GW (G0W0 from HSE06) run on InAl3BN5 in Cm, #8 finished: theoretical direct gap E_g,dir = 4.014 eV
WC run on chalcopyrite AgGaS2 in I-42d, +1% uniaxial strain along [100] finished: theoretical direct gap E_g,dir = 0.972 eV; vs lab value: unstrained AgGaS2 (I-42d): band gap 2.64 eV (optical absorption edge)
HSE06 run on HgS (mercury sulfide) in R3m, #160 finished: theoretical direct gap E_g,dir = 0.439 eV; vs lab value: HgS (P3121): band gap 2.0 eV (red form)
mBJ run on K2LiAg3V2O8 in P-4, +1% biaxial strain in the (001) plane finished: theoretical direct gap E_g,dir = 2.257 eV
AM05 run on SrZrO3 in Pnma, +1% biaxial strain in the (100) plane finished: theoretical direct gap E_g,dir = 3.669 eV
HSE06+D3(BJ) run on Ga2S3 in R-3m, at 4.5 GPa finished: theoretical direct gap E_g,dir = 1.331 eV; vs lab value: Ga2S3 (Cc) at ambient pressure: band gap 3.2 eV
WC run on MgCd2Hg2S5 in R3m finished: theoretical direct gap E_g,dir = 0.553 eV
LDA run on Mg6STe5 in P3m1, #156 finished: theoretical direct gap E_g,dir = 1.884 eV
HSE06+D3 run on Sc2Sb2Se3Te3 in Pm, #6 finished: theoretical direct gap E_g,dir = 0.759 eV
TPSSh run on YSc4GaN6 in P3m1, #156 finished: theoretical direct gap E_g,dir = 1.853 eV
HSE06 run on Zr2HfS2Se4 in P3m1, #156, (0001) plane strained biaxially by +0.75% finished: theoretical direct gap E_g,dir = 1.774 eV, median photon energy of the optical transitions = 4.619 eV
HSE06 run on Rb5CuBiAs in R3m, #160 finished: theoretical direct gap E_g,dir = 1.028 eV
vdW-DF-C09 run on CdS in Cmcm finished: theoretical direct gap E_g,dir = 0.850 eV; vs lab value: CdS (P63mc): band gap 2.42 eV
SCAN run on GaNbO4 (gallium niobate) in C2/m, #12, +1.5% axial strain along [100] at fixed cross-section finished: theoretical direct gap E_g,dir = 4.313 eV
evGW0@r²SCAN run on Ge4SiC3 in Pmm2, #25 finished: theoretical direct gap E_g,dir = 1.220 eV
HSE06 run on Pb2GeTe3 in Immm, #71, at the lattice parameters of Sn2GeTe3 finished: theoretical direct gap E_g,dir = 0.755 eV